Calculated properties

SevenNet-0 (machine-learned potential) run on Sr2InO3F (P4/nmm) (remark: without LO-TO splitting) finished: top zone-centre optical mode = 608 cm^-1
PBEsol run on Hf2Nb2Al3 (P6/mmm) (remark: without LO-TO splitting) finished: top zone-centre optical mode = 470 cm^-1
r2SCAN+D3(BJ) run on IrSnSe4 (C2/m), ε_biax = -1.6% in the (100) plane (remark: without LO-TO splitting) finished: top zone-centre optical mode = 227 cm^-1
PBEsol run on CaInAlSe4 (I-4) (remark: without LO-TO splitting) finished: top zone-centre optical mode = 380 cm^-1
PBEsol run on Zr4V2CN5 (P3m1) (remark: without LO-TO splitting) finished: top zone-centre optical mode = 698 cm^-1
PBEsol run on zinc-blende strontium oxide (remark: without LO-TO splitting) finished: top zone-centre optical mode = 329 cm^-1; vs experiment: SrO (Fm-3m): highest zone-centre phonon = 224.2 cm⁻¹ (TO mode)
PBEsol run on K3ClBr2 (P-3m1), under 2 GPa pressure (remark: without LO-TO splitting) finished: top zone-centre optical mode = 187 cm^-1
PET-OMat-S (machine-learned potential) run on In2Ga2PSbAs2 (Pm), on the lattice of In2Al2PSbAs2 (remark: without LO-TO splitting) finished: top zone-centre optical mode = 299 cm^-1
SG4 run on Al2GaB6 (R-3m) (remark: without LO-TO splitting) finished: top zone-centre optical mode = 960 cm^-1
PBEsol run on Sc2YAl2N5 (R3m) (remark: without LO-TO splitting) finished: top zone-centre optical mode = 698 cm^-1
PET-OMAD-S (machine-learned potential) run on Hf2MoRu (P4/mmm) (remark: without LO-TO splitting) finished: top zone-centre optical mode = 194 cm^-1
r²SCAN run on Cd2SrWO6 (C2/m) (remark: without LO-TO splitting) finished: top zone-centre optical mode = 809 cm^-1